PET-OMAD-S (machine-learned potential) predicts that trigonal NaCu2LaP2 in P-3m1 has a volume of 18.6 A^3/atom.

HSE06+D3 gives monoclinic C14H8Se2 in P21/c (at 1.5 GPa) a volume of 10.7 A^3/atom. Experiment gives C14H8Se2 (P21/c) at ambient pressure a volume of 12.07 Å³/atom (298 K, diffraction).

r²SCAN+rVV10 predicts that rhombohedral Bi4SSeTe4 in R3m has a volume of 32.4 A^3/atom.

HSE06 hybrid DFT predicts that orthorhombic GaAl3P2As2 in Amm2 (biaxially strained by -0.8% in the (010) plane) has a volume of 21.4 A^3/atom.

MACE-MPA-0 (machine-learned potential) gives rhombohedral HfV4CN4 in R3m a volume of 9.4 A^3/atom.

DFT (PBEsol) gives orthorhombic Ag2MgI4 in Cmmm a volume of 30.6 A^3/atom.

DFT (PBEsol) predicts that monoclinic Co2Pt3Pd2 in C2/m (spin-unpolarized) has a volume of 13.6 A^3/atom.

HSE06 hybrid DFT predicts that Hf3ZrNi4Ga2Sb2 in C2 (+1.2% uniaxial strain along [001]) has a volume of 17.7 A^3/atom.

PBEsol+D3(BJ)-ATM predicts that tetragonal GeSe2 in I-42d (at 6 GPa) has a volume of 21.4 A^3/atom.

HSE06 hybrid DFT gives IrRh6In in P4/mmm a volume of 14.2 A^3/atom.

DFT (PBEsol) gives CsCl-type VRu (initial structure: P4/mmm) a volume of 13.1 A^3/atom. When VRu (Pm-3m) is measured, the volume is 13.50 Å³/atom (diffraction).

HSE06 hybrid DFT predicts that trigonal CsCaSbCl6 in P312 has a volume of 37.3 A^3/atom.

MACE-MPA-0 (machine-learned potential) predicts that AsTe2 in P-3m1 has a volume of 28.8 A^3/atom.

r2SCAN meta-GGA gives tetragonal LaCoZn6 in P4/mmm (remark: not the ground state) a volume of 17.8 A^3/atom.

DFT (PBEsol) gives HfZrSi2O8 in Pm a volume of 10.6 A^3/atom.

DFT-LDA gives rock-salt NbC a volume of 11.0 A^3/atom. Measurements on NbC (Fm-3m) find a volume of 11.16 Å³/atom (diffraction).

rVV10 gives monoclinic CdAsI in P21/m a volume of 34.7 A^3/atom.

PET-OMat-S (machine-learned potential) predicts that tetragonal VNi3AlGa in P4mm has a volume of 12.1 A^3/atom.

PET-MAD-S 1.6 (machine-learned potential) gives Hf5Si3 in P63/mcm a volume of 18.3 A^3/atom.

SevenNet-0+D3(BJ) (machine-learned potential) predicts that monoclinic C2H4O2SSe in Pc (uniaxially strained by -2% along [010]) has a volume of 11.9 A^3/atom. In the lab, unstrained C2H4O2SSe (Pc) shows a volume of 11.87 Å³/atom (173 K, diffraction).

DFT-LDA gives AlB2-type VB2 in P6/mmm a volume of 7.5 A^3/atom. Experimentally, VB2 (P6/mmm) has a volume of 7.82 Å³/atom (diffraction).

SevenNet-0 (machine-learned potential) predicts that monoclinic Li2US3 in C2/m has a volume of 19.5 A^3/atom.

r2SCAN meta-GGA gives rhombohedral Ga4Al3NSb6 in R3m a volume of 26.5 A^3/atom.

PET-OMat-S (machine-learned potential) gives Pt3Ni4Sn in C2/m a volume of 13.8 A^3/atom.